Calculated properties

La1 N1 Ru2 Si2 in I4/mmm, +3% uniaxial strain along [110] | PET-OMat-S (machine-learned potential) | lowest optical phonon at the zone centre (negative if imaginary) 26.67 cm⁻¹
CaTiO3 in R3c | GGA-PBEsol | lowest optical phonon at the zone centre (negative if imaginary) 111.6 cm⁻¹ | mean electronic relative permittivity 5.773 | long-wavelength refractive index (mean over directions) 2.403 | birefringence (extraordinary less ordinary index) -0.095; vs measured: CaTiO3 (Pnma): electronic permittivity = 6 (from n squared); CaTiO3 (perovskite, Pnma): refractive index = 2.38 (at 589 nm, single value); CaTiO3 (perovskite, orthorhombic, Pnma): size of the birefringence = 0.002 (single crystal, at 589 nm)
Pt3 Se4 Te2 in Cm | optB88-vdW | formation energy -0.3 eV/atom
Sr2TlInBrCl5 in P1 | r²SCAN | formation energy -2.1 eV/atom
zirconium niobium silicide ZrNbSi in Ima2 | PET-MAD-S 1.6 (machine-learned potential) | formation energy -0.7 eV/atom
Hg2 S5 Se1 Zn4 in R3m, -1% biaxial strain in the (0001) plane | CAM-B3LYP | computed band gap 4.1 eV
zinc peroxide (ZnO2) in Pa-3, +0.5% biaxial strain in the (110) plane | GGA-PBEsol | volume 10 Å³/atom
CaLa2SiN in P4/mmm | GGA-PBEsol | lowest optical phonon at the zone centre (negative if imaginary) 68.46 cm⁻¹
KBr3 in R-3m | r²SCANh | volume 47 Å³/atom
InBr2I in P63/mmc | DD-RSH-CAM+SOC | computed smallest direct gap 2.742 eV
Ga2 S1 Se1 in P2/m | HSE06+D3 | mean distance from Ga to its 4 nearest neighbours 2.407 Å
S1 Se3 Te2 Y4 in C2 | HSE | formation energy -2.0 eV/atom
BiIn intermetallic in P4/mmm | HSE | computed band gap 0.0 eV
rhombohedral LaCuO3 | HSE | volume 11 Å³/atom; vs measured: volume = 11.54 Å³/atom (diffraction)
strontium beryllium nitride Sr2BeN2 in I4/mmm | GGA-PBEsol (remark: doubtful) | mean electronic relative permittivity 5.702 | long-wavelength refractive index (mean over directions) 2.388
Mg2RhAl3 intermetallic in R-3m | BEEF-vdW | formation energy -0.4 eV/atom